formula  symmetry  system  measured  theory  remark  result
Sn4S5Se3  Cm, No. 8  -  -  DFT (LDA)  doubtful  hole conductivity effective mass (directional harmonic mean) 0.624 m_e
TiIn2Bi2As  P-6m2, No. 187  at 1 GPa  -  DFT (LDA)  -  magnetic moment per atom 0.18 μB per atom
ScIn2GaN4  P3m1  +1.2% biaxial strain in the (0001) plane  -  DFT (PBE)  -  average volume per atom 14.9 Å^3/atom
ScSbSeTe2  R3m, No. 160  -2% equibiaxial strain in (0001)  -  PBE+D3(BJ)  -  lattice strain Δd/d0 of the (0001) planes 1.508 %
hexagonal close-packed Pb  -  -  volume 29.31 Å³/atom (diffraction)  DFT (r2SCAN)  -  average volume per atom 31.0 Å^3/atom
Hf2NbCN2  P-3m1  -  -  DFT (PBE)  -  DOS near EF (about ±0.2 eV) 0.310 states/eV per atom
wurtzite SiGe  -  -1.6% equibiaxial strain in (0001)  -  PET-OMat-S (machine-learned potential)  -  average volume per atom 21.4 Å^3/atom
W3MoSe8  Imm2  -1.5% biaxial strain in the (010) plane  -  DFT (PBE)  doubtful  effective mass of electrons 0.43 m_e